First-principles data

Formula  Symmetry  Case  Functional  Remark  Computed energy gap [eV]  experimental value
Zr2Si (dizirconium silicide)  I4/mcm  (100) slab, slab thickness = 9.8 Å  GGA-PBE  -  0.0  bulk Zr2Si (tetragonal, I4/mcm): band gap = 0 eV (metallic, no gap)
HfZrO4  P21/c  (001) surface, 5.4 Å film  HSE03  -  4.8  -
As1 In2 Sb1  P-4m2  -  PBEsol0  doubtful: the run may have ended in a false, metastable or unconverged electronic or spin state  0.0  InAs0.50Sb0.50 (alloy, zinc blende, F-43m): band gap = 0.11 eV (film, 5 K, magneto-infrared transmission)
Pb1 Ti3  P63/mmc  -  r²SCAN  -  0.0  -